Formula	Space group	Theory	Remark	Cell volume per atom [Å3/atom]	experiment
B$_2$PbSe$_4$	I422, tetragonal	PBEsol	-	21.5	-
BeCl$_4$Cu$_2$	I$\bar{4}$2m, tetragonal	r2SCAN	-	20.0	-
UO2F2	R-3m	rVV10	-	15.6	volume 16.03 Å³/atom (diffraction)
AuCuSnBi	P3m1	r2SCAN	-	22.2	-
SeV$_3$	Pm$\bar{3}$n, cubic	r2SCAN	-	13.0	-
copper disulfide	R$\bar{3}$m, rhombohedral	PBEsol	-	16.6	CuS2 (P21): volume 15.46 Å³/atom (293 K, diffraction)
ScZr4N4	I4/m	PET-MAD-S 1.6 (machine-learned potential)	-	13.4	-
In2ZnN	Cmcm	PBEsol	-	16.6	-
4H-barium ruthenate	P6$_3$/mmc, hexagonal	PBEsol	-	13.3	BaRuO3 (R-3m): volume 13.78 Å³/atom (diffraction)
BaCd$_4$Pd$_4$Sr$_5$	C2, monoclinic	PET-OMat-S (machine-learned potential)	-	30.6	-
H$_2$HfS$_2$	C2/m, monoclinic	r²SCAN+D3(BJ)	-	18.9	-
PtTi$_2$Zr$_3$	Cmmm, orthorhombic	r2SCAN	-	19.5	-
PtSSe	Cm	HSE06+D3	-	19.9	-
Ni$_2$VZn	P4/mmm, tetragonal	LDA	-	11.1	-
SScSe	C2/m, monoclinic	PBEsol	-	21.4	-
K$_3$Sb$_2$	C2/c, monoclinic	r2SCAN	-	39.3	-
Br$_5$K$_2$Sb	C2, monoclinic	PBEsol	-	41.4	-
GdTe$_2$Tl	R$\bar{3}$m, rhombohedral	SevenNet-0 (machine-learned potential)	-	36.0	-
Cu$_5$GaHg$_2$	Fmmm, orthorhombic	HISS	-	14.5	-
MgRh$_2$Si	Fm$\bar{3}$m, cubic	MACE-MPA-0 (machine-learned potential)	-	13.6	-
gallium(II) sulfide	Cmcm, orthorhombic	PET-OMat-S+D3(BJ) (machine-learned potential)	-	21.5	GaS (P63/mmc): volume 21.57 Å³/atom (diffraction)
ScTaN2O	Ima2	MACE-MPA-0 (machine-learned potential)	doubtful	11.9	-
NbRu$_3$	I4/mmm, tetragonal	PBEsol	-	14.3	-
Co$_6$Ga$_5$Hf	Cmmm, orthorhombic	r2SCAN	-	12.3	-
CaMgO$_{10}$V$_4$	Amm2, orthorhombic	HSE06	-	13.4	-
Cs$_2$Na$_2$SeTe	P4mm, tetragonal	PBEsol	-	35.8	-
Zr2SnPt3Se6Te6	Cm	r²SCAN+D3(BJ)	-	25.5	-
AgSSrTe$_2$Y	Cmcm, orthorhombic	PET-MAD-S 1.6 (machine-learned potential)	-	28.0	-
Co$_3$Ge$_4$NiTi$_2$	C222, orthorhombic	PET-OMat-S (machine-learned potential)	-	14.1	-
BiGeNaTe$_3$	Cm, monoclinic	PBEsol	-	29.9	-
Au$_2$CuSr	R$\bar{3}$m, rhombohedral	r2SCAN	-	22.7	-
CaF$_6$Mn	Fm$\bar{3}$m, cubic	HSE06	-	16.8	-